{"compound": "stannite CZTSe", "system": "(110) in-plane biaxial strain of +1%", "method": "DFT-LDA", "cell volume per atom [Å^3/atom]": 22.3, "observed": "unstrained Cu2ZnSnSe4 (I-42m): volume = 22.93 Å³/atom (diffraction)"}
{"compound": "SrMgO2", "space_group": "#152", "method": "AM05", "cell volume per atom [Å^3/atom]": 15.5}
{"compound": "CsKSb2SSe3", "space_group": "#1", "system": "(001) in-plane biaxial strain of -0.75%", "method": "DFT-LDA", "cell volume per atom [Å^3/atom]": 32.4}
{"compound": "Hf2NbSb", "space_group": "#123", "method": "HISS", "cell volume per atom [Å^3/atom]": 20.5}
{"compound": "Pb7STe6", "space_group": "#166", "method": "DFT (PBEsol)", "cell volume per atom [Å^3/atom]": 32.2}
{"compound": "Ga2Al2P3As", "space_group": "#156", "method": "r²SCAN+SOC", "cell volume per atom [Å^3/atom]": 21.0}
{"compound": "L12 TiPt3", "method": "DFT-LDA", "cell volume per atom [Å^3/atom]": 14.5, "observed": "volume = 14.80 Å³/atom (diffraction)"}
{"compound": "NbIrTiAl", "space_group": "F-43m", "method": "MS2", "remark": "not the ground state", "cell volume per atom [Å^3/atom]": 15.7}